Q: What does r²SCAN give for Ag6Au2Pd3 (P-1)?
A: The volume is 16.6 Å³/atom.

Q: What does HSE give for Cu2MgSnSe4 (I-4)?
A: The volume is 24.3 Å³/atom.

Task: estimate the r²SCAN result for Co2Ga3Sr (Cmcm).
Answer: volume 17.2 Å³/atom

Task: estimate the r2SCAN+rVV10 result for S7Tm5 (C2/m).
Answer: volume 21.5 Å³/atom

Task: estimate the r²SCAN result for Ag2O4PRb (I-42m).
Answer: volume 14.9 Å³/atom

Q: What does r2SCAN+rVV10 give for NbIBr2Cl (Immm)?
A: The volume is 30.3 Å³/atom.

Task: estimate the HSE06+D3 result for CdHgSeTe (R3m).
Answer: volume 30.6 Å³/atom

Q: What does HSE give for Y3InS6 (Pnnm)?
A: The volume is 21.2 Å³/atom.

Task: estimate the r2SCAN+rVV10 result for palladium(II) sulfite (P2_1/m).
Answer: volume 13.9 Å³/atom

Task: estimate the r2SCAN+rVV10 result for CdI2-type tin(IV) selenide.
Answer: volume 26.3 Å³/atom
Measurements on it find a volume of 25.64 Å³/atom (diffraction).

Q: What does r2SCAN+rVV10 give for aluminium sulphide (R-3c)?
A: The volume is 17.1 Å³/atom.

Task: estimate the r2SCAN+rVV10 result for Hf2O6Ti (Pbcn).
Answer: volume 11.3 Å³/atom